Simulation summary

Q: What does DFT-PBEsol give for Au2GeO2 in C2/c, monoclinic (in the Ag2GeO2 lattice)?
A: The mean distance to the nearest neighbour is 2.015 Å and the mean distance from the Au site to its 2 nearest neighbours is 2.088 Å.

In the lab, InP (F-43m) shows a volume of 25.27 Å³/atom (diffraction).
Task: estimate the DFT (LDA) result for rocksalt InP in Fm-3m, cubic.
Answer: volume 20.3 Å³/atom